Computed values

β-BeO (sheared by +2.25% between the [100] and [001] axes) was studied in GW (G0W0@PBE), where its computed band gap equals 9.94 eV. In the lab, unstrained BeO (wurtzite, P63mc) shows a band gap of 10.6 eV. Within DFT-LDA, K4CdSb2 [R-3m] is found to have an average volume per atom of 41.3 Å^3/atom. Within PET-OMAD-S (machine-learned potential), LiPt2 [Fd-3m] is found to have an average volume per atom of 16.5 Å^3/atom. Experimentally, it has a volume of 18.29 Å³/atom (diffraction). β-LiAl [Fd-3m] (+2% uniaxial strain along [110], other dimensions held) was studied in r2SCAN meta-GGA, where its electron-phonon coupling constant λ equals 0.224 and its electron mean free path (EMFP) at 300 K equals 16.54 nm.